Simulation summary

When gamma′-Ni3Al in Pm-3m, #221 is calculated with r²SCAN0, the bulk elastic modulus is 192 GPa. As measured, it has a bulk modulus of 179 GPa (from single-crystal elastic moduli).
We ran r²SCAN+D4 on B1 RbBr and found that its bulk elastic modulus is 15 GPa. When RbBr (Fm-3m) is measured, the bulk modulus is 13.016 GPa (isothermal).
We ran PBE+D3 on mullite-type BiMn2O5 and found that its bulk elastic modulus is 146 GPa. Experiment gives it a bulk modulus of 138 GPa (synchrotron powder XRD in diamond anvil cell).
When Mn3O4 in I41/amd is calculated with HSEsol, the bulk elastic modulus is 154 GPa. Experiment gives Mn3O4 (I41/amd) a bulk modulus of 132.6 GPa (synchrotron X-ray diffraction to 7.2 GPa).
We ran B3LYP on PtAs2 in Pa-3 and found that its bulk elastic modulus is 133 GPa. Experiment gives PtAs2 (Pa-3) a bulk modulus of 224 GPa (cubic pyrite, powder, synchrotron X-ray diffraction in diamond anvil cell).
We ran r²SCAN0 on Os in P6_3/mmc, #194 and found that its bulk elastic modulus is 480 GPa. Experimentally, it has a bulk modulus of 418 GPa (hcp).
We ran vdW-DF3-opt2 on YCu2 in Imma, #74 and found that its bulk elastic modulus is 90 GPa.
When AlB2-type CrB2 in P6/mmm, #191 is calculated with PBE, the bulk elastic modulus is 258 GPa. Measurements on CrB2 (P6/mmm) find a bulk modulus of 240.2 GPa (single crystal, 300 K, rectangular parallelepiped resonance).
We ran r²SCAN+D3 on cubic GaP and found that its bulk elastic modulus is 90 GPa. Experiment gives it a bulk modulus of 89 GPa (cubic).
We ran B3LYP on cubic Laves phase LaAl2 in Fd-3m, #227 and found that its bulk elastic modulus is 64 GPa. When it is measured, the bulk modulus is 69 GPa.
When perovskite KNiF3 is calculated with HSEsol, the bulk elastic modulus is 92 GPa. In experiments on it, the bulk modulus is 85.07 GPa (perovskite, 298 K, adiabatic, ultrasonic pulse).
We ran r²SCAN+U, Reuss's bound at 300 K on NiSO4·H2O in C2/c, #15 and found that its bulk elastic modulus is 60 GPa. In experiments on NiSO4·H2O (C2/c), the bulk modulus is 60 GPa (monoclinic kieserite type (alpha), high-pressure crystallography).